ordered CdW₀.₅Mo₀.₅O₄ in No. 3
functional: PBEsol
volume: 12.4 A^3/atom

NiPd₃Pt₄Si₈ in No. 6, +2% biaxial strain in the (001) plane
functional: MACE-MPA-0 (machine-learned potential)
volume: 15.0 A^3/atom

theta-TaN in P-6m2, +3.6% uniaxial strain along [0001]
functional: PET-OMat-S (machine-learned potential)
volume: 11.2 A^3/atom
measured: unstrained TaN (P-6m2): volume 10.78 Å³/atom (diffraction)

TiN in No. 187
functional: MACE-MPA-0 (machine-learned potential)
volume: 9.8 A^3/atom
measured: TiN (Fm-3m): volume 9.51 Å³/atom (diffraction)

MnCo3 in R-3m, -1.5% biaxial strain in the (0001) plane
functional: PBEsol
volume: 10.8 A^3/atom

InGaAlP3 in P3m1
functional: RPBE
volume: 23.4 A^3/atom

orthorhombic tridymite (SiO2) in C2221, -1% uniaxial strain along [100]
functional: MACE-MPA-0 (machine-learned potential)
volume: 15.6 A^3/atom
measured: unstrained SiO2 (C2221): volume 15.08 Å³/atom (diffraction)

WMoS4 in P-6m2, -1% biaxial strain in the (0001) plane
functional: GFN1-xTB (tight binding)
remark: doubtful: it relaxed to a cell whose proportions differ from the given one's by over 8%
volume: 17.0 A^3/atom

ordered Ba₀.₅Sr₀.₅Zr₀.₅Hf₀.₅O₃ in No. 47
functional: rVV10+U
volume: 14.8 A^3/atom

GaAgNi₈Zr₂ in No. 160, -2% biaxial strain in the (0001) plane
functional: PBE
volume: 12.9 A^3/atom

PdNiGeSi in Pmn21, +3% biaxial strain in the (001) plane
functional: PBE
volume: 14.9 A^3/atom

Al2ScInN4 in P2/m
functional: SCAN
volume: 10.1 A^3/atom